1. cubic cadmium telluride, +1.5% equibiaxial strain in (001), other strain components zero: PW91 mean electron mass 0.05 electron masses [experiment: unstrained CdTe (F-43m): electron mass = 0.11 m_e (density-of-states)]
2. β-silicon carbide, biaxially strained by +3% in the (110) plane: RPBE mean electron mass 0.30 electron masses [experiment: unstrained SiC (zincblende, F-43m): electron mass = 0.31 m_e]
3. MgZnO2 (space group R-3m): GGA-PBEsol mean electron mass 0.27 electron masses
4. TlSe-type thallium indium ditelluride (space group I4/mcm, no. 140): r²SCAN+rVV10 mean electron mass 0.17 electron masses
5. antifluorite sodium oxide: PBE+D3(BJ) mean electron mass 0.33 electron masses
6. rhombohedral sodium azide: WC mean electron mass 1.50 electron masses
7. Al$_{3}$As$_{4}$In (space group R3m, no. 160): GGA-PBEsol mean electron mass 0.08 electron masses
8. InN$_{2}$Sc (space group P4/mmm, no. 123), pressurized to 3 GPa: GGA-PBEsol (remark: doubtful) mean electron mass 0.12 electron masses
9. zinc-blende GaSb (space group F-43m), at 4 GPa: MS2 mean electron mass 0.13 electron masses [experiment: GaSb (zincblende, F-43m) at ambient pressure: electron mass = 0.042 m_e (300 K)]
10. calcium molybdate (space group I4$_{1}$/a, no. 88), same cell size and shape as SrMoO$_{4}$: DFT-LDA mean electron mass 2.19 electron masses
11. calcium tungstate (space group I4$_{1}$/amd, no. 141): GGA-PBEsol mean electron mass 1.12 electron masses
12. Cd2SSe (space group P-4m2), -1.6% biaxial strain in the (001) plane: revTPSS mean electron mass 0.10 electron masses
13. cubic boron arsenide (space group F$\bar{4}$3m, no. 216), under uniaxial strain of +3% in the [111] direction: GGA-PBEsol mean electron mass 0.31 electron masses
14. Li8SnO6 (space group R-3): GGA-PBEsol mean electron mass 0.61 electron masses
15. boron nitride (space group F$\bar{4}$3m, no. 216), biaxially strained by +0.5% in the (111) plane: non-SCC DFTB (tight binding) mean electron mass 0.53 electron masses
16. InI (space group Cmcm): GGA-PBEsol mean electron mass 0.18 electron masses
17. MgCdGe2O6 (space group R3): DFT-LDA mean electron mass 0.28 electron masses
18. gold(I) sulfide (space group Pn$\bar{3}$m, no. 224), pressurized to 4 GPa: GGA-PBEsol mean electron mass 0.16 electron masses
19. zinc blende boron phosphide (space group F$\bar{4}$3m, no. 216): GFN1-xTB (tight binding) mean electron mass 0.52 electron masses [experiment: electron mass = 0.67 m_e (zincblende, 300 K)]
20. AsB$_{2}$Sb (space group R3m, no. 160), under uniaxial strain of +3% in the [0001] direction: DFT-LDA mean electron mass 0.30 electron masses
21. Bi$_{2}$CaMg$_{2}$ (space group P$\bar{3}$m1, no. 164), pressurized to 2 GPa: GGA-PBEsol mean electron mass 0.28 electron masses
22. zinc blende ZnSe, under uniaxial strain of +2% in the [001] direction: DFT-LDA mean electron mass 0.08 electron masses [experiment: unstrained ZnSe (F-43m): electron mass = 0.17 m_e]
23. marcasite-type RuP2 (space group Pnnm): GGA-PBEsol mean electron mass 0.66 electron masses
24. AlBAs2 (space group R3m): GGA-PBEsol mean electron mass 0.32 electron masses